formula; symmetry; case; experiment; method; remark; calculated energy gap [eV]
manganese selenite (MnSeO3); P21/c; -; -; r²SCAN+U; -; 3.8
Sb2SeS2; Pnma; -; Sb2SeS2 (alloy, Pnma): band gap = 1.42 eV (film, optical transmission); r²SCAN+rVV10; -; 1.5
BeB3O5F; Pc; -; -; an optimally tuned hybrid; -; 11.9
BeAg2SiS4; I-4; -; -; HSE06 hybrid DFT; -; 3.4
neodymium orthoborate (NdBO3); P-1; -; -; PBE0; 4f levels left out; 7.6
NaBO2; Cmc21; -; -; HSE06 hybrid DFT; -; 5.9
HgCaI3; P-31m; -; -; HSE06 hybrid DFT; -; 1.4
Eu3As2O6; R-3m; -; -; r2SCAN meta-GGA; -; 0.0
SrY2O4; Cmcm; -; SrY2O4 (Pnma): band gap = 6.1 eV (vacuum-ultraviolet reflectance); DFT (PBE); -; 3.2
Ti2HfN3Cl3; Aea2; spin polarization neglected; -; r²SCAN+rVV10; -; 1.1
Sn2Ag5Cl9; I4/mmm; -; -; r2SCAN meta-GGA; -; 1.4
Al4MgC4; R-3m; -; -; HSE06 hybrid DFT; -; 2.0
Cs2MnGeF6; Amm2; -; -; HSE06 hybrid DFT; -; 5.1
Ba2PtI2; Pnma; -; -; r²SCAN+rVV10; -; 2.1
BeNaAsO4; Pc; -; -; HSE06 hybrid DFT; -; 6.3
Bi2SrNa2O5; C2; -; -; r²SCAN+rVV10; -; 2.6
SnSr2Te3; Imm2; start: r²SCAN; -; GW (G0W0@r²SCAN); -; 1.4
PdRb3H3; P4/mmm; -; -; HSE06 hybrid DFT; -; 2.1
alpha-BiB3O6; C2; -; band gap = 4.55 eV (single crystal); r2SCAN meta-GGA; -; 4.4
CaNiPt; Imma; -; -; r2SCAN meta-GGA; -; 0.0
FeTl3Cl5; I422; -; -; r²SCAN+U+rVV10; -; 2.8
tetragonal double perovskite barium holmium tantalate; -; -; -; GW (G0W0@r²SCAN); 4f levels left out; 5.6
ZrMgS2; P63/mmc; -; -; DFT (PBE); -; 0.4
Be2Os; P63/mmc; -; band gap = 0 eV (a metal, no gap); DFT (PBE); -; 0.0
ScTlSe2; R-3m; -; -; r²SCAN+rVV10; -; 0.8
sodium azide (NaN3); I4/mcm; -; -; HSE06 hybrid DFT; -; 5.0
Ga5Na6As5O3; R3m; -; -; HSE06 hybrid DFT; -; 1.3
K3RbO2; P4/nmm; -; -; DD-r²SCANH with spin-orbit coupling; -; 4.5
Co4Mn4BP3; Pmn21; -; -; r2SCAN meta-GGA; -; 0.0
Y2Po2Te; R-3m; -; -; HSE06+D3; -; 0.8
lanthanum(III) bromide (LaBr3); P63/mmc; -; LaBr3 (P63/m): band gap = 5.9 eV; HSE06 hybrid DFT; -; 3.8
OsCsTeO6; P4122; -; -; HSE06+D3; -; 1.9